Simulation summary

formula & space group & case & theory & remark & result & experiment \\
\hline
Pb2MgSeTe2 & I4/mmm & - & r2SCAN & - & enthalpy of formation -0.7 eV/atom & - \\
AlIn3Se4 & Cm & P1 order with 0% unlike pairs & rev-vdW-DF2 & doubtful: a label or description may not fit the structure that was computed & total energy with respect to the Cm-ordered phase 6.543 meV/atom & - \\
Hg4ZnSe4Te & No. 44 & +1% biaxial strain in the (001) plane & SevenNet-l3i5 (machine-learned potential) & - & E_strain 0.710 meV/atom; ⟨σ∥⟩ (tension positive) 0.372 GPa & - \\
MnCoGe & No. 107 & - & LDA & - & magnetic moment 0.8 μB/atom & MnCoGe (orthorhombic TiNiSi-type, Pnma): saturation moment per atom 1.287 μB (literature measurement) \\
NaInMoF6 & No. 149 & - & TASK & - & theoretical Eg 0.0 eV & - \\
Nb4W5 & No. 139 & - & r2SCAN & - & unit-cell parameter a 9.676 angstrom; c lattice constant 3.208 angstrom; crystallographic density Dx 14.27 g/cc; average nearest-neighbor distance ⟨dNN⟩ 2.760 angstrom; shortest Nb–neighbor distance in the first coordination shell 2.757 angstrom; maximum first-shell bond length around niobium 3.334 angstrom & - \\
Bi2SbS4 & No. 74 & - & MS-PBEl & - & density of states within about 0.4 eV of the Fermi energy 0.325 states/eV per atom & - \\
CsRbK2Cl4 & P2/m & - & PBEsol & - & bulk modulus K 17 GPa & - \\